[EAM (force field)] CoPt₂Ni (Pmmm): bulk modulus = 224 GPa
[LDA] BaCaZrNbO6 (Amm2), 2 + 2 superlattice: density of states within about 0.4 eV of the Fermi level = 0.143 states/eV per atom
[SevenNet-0 (machine-learned potential)] yttrium orthotantalate (I-4m2): highest zone-centre vibration of the computed cell = 690.8 cm⁻¹
[r2SCAN] SnGe₃Te₂Se₂ (R3m), m/n superlattice, m = 2, n = 2: mean electron effective mass = 0.26 electron masses
[PBE] Ag5CuIn2 (Pmm2): volume = 18 Å³ per atom
[PBE] VNbN2 (P-6m2): calculated band gap = 0.0 eV
[RPBE] rutile TiO2 (P42/mnm): bulk modulus = 189 GPa [lab value: bulk modulus 206 GPa (rutile)]
[HSE06@PBE] InGaTe₂, 2D slab, bilayer, 180° twist, Te on top of Te: calculated band gap = 1.7 eV
[r2SCAN] Ti2InN (P63/mmc): volume = 14 Å³ per atom
[HSEsol] LiAgGa₂O₄ (P3m1), m/n superlattice, m = 1, n = 1: calculated band gap = 0.2 eV
[PBE] AlInGa2N2As2 (Pm), 1 + 1 superlattice: density = 5.271 g/cm³, mean distance to the nearest neighbour = 2.111 Å, lattice constant a = 6.150 Å, lattice constant b = 3.636 Å, lattice constant c = 6.469 Å, β of the conventional cell = 90.21 °
[PBE] Zr2S3Te (C2): volume = 34 Å³ per atom
[vdW-DF2] C15 HfZn₂ (remark: doubtful): density of states within about 0.4 eV of the Fermi level = 0.927 states/eV per atom
[PET-MAD-S 1.6 (machine-learned potential)] MgZnSSe (Pm), m/n superlattice, m = 2, n = 2: volume = 23 Å³ per atom
[PBE] MnNiSTe (P3m1) (remark: doubtful): density of states within about 0.4 eV of the Fermi level = 0.537 states/eV per atom, spin polarisation near the Fermi level = 27.88 %, largest spin moment on one atom = 3.683 μB
[PBE] strontium manganese trioxide (P6₃/mmc): calculated band gap = 0.2 eV [lab value: SrMnO3 (4H hexagonal perovskite, P63/mmc): band gap 2.5 eV (film, UV-Vis transmission)]